Simulation summary

With HSE06+D3, we obtain for HgAsO3 (P-31m, #162) a net magnetic moment μ of 0.00 Bohr magnetons per atom.

With DFT (r2SCAN), we obtain for Cu2In3Sn (Fmm2, #42) a ρ of 8.29 g/cm³, an energy above the convex hull of competing phases of 64 meV atom⁻¹, a cohesive energy of 3.02 eV per atom and a density of states at the Fermi level of 0.29 per eV per atom.

Calculations on LaSnO2Cl (I4mm) with DFT (r2SCAN) yield a formation energy from the elements of -2.59 eV per atom.

Calculations on CaYIr4 (F-43m, #216) (temperature: 300) with PET-OMAD, anharmonic (SCPH) (on a structure that the potential relaxed and DFT didn't) yield a lowest static mode wavenumber in the superlattice at 300 K from SCPH using a machine-learned force field of 50 1/cm, a static ω of the softest cell-doubling phonon (T = 300 K, SCPH, ML potential) of 61 1/cm, an anharmonicity measure σ^A at 300 K (SCPH, MLIP) of 0.23, a SCPH phonon free energy at 300 K using a machine learning interatomic potential of -40.5 meV atom⁻¹ and a dynamical stabilization temperature (SCPH, machine-learned potential) of 0.0 K.

With DFT (r2SCAN), we obtain for MgGa (Cmcm) a formation energy from the elements of -0.17 eV per atom. In the lab, MgGa (I41/a) shows a formation enthalpy of -21.07 kJ/mol (derived from measured fusion and liquid mixing enthalpies, fusion and mixing calorimetry).

With DFT (r2SCAN), we obtain for high-temperature clinoenstatite (magnesium metasilicate) (C2/c, #15) a high-frequency dielectric constant of 2.68, a lowest optical phonon frequency ω_opt(Γ) of 118 1/cm, a wavenumber of the highest vibrational mode at the Brillouin zone center with TO–LO splitting of 1147 1/cm and an average frequency of the IR-active modes of 362 1/cm. Experiment gives MgSiO3 (Pbca) an electronic permittivity of 2.69 (along b, 60 K, polarised infrared reflectance).

Calculations on YbPtGe (Pnma, #62) with r²SCAN, harmonic yield a mean force constant of Ge (r2SCAN) of 124 N/m.

Calculations on VH2 (vanadium dihydride) (I4/mmm, #139) with r²SCAN+rVV10 yield a formation energy from the elements of -0.30 eV per atom.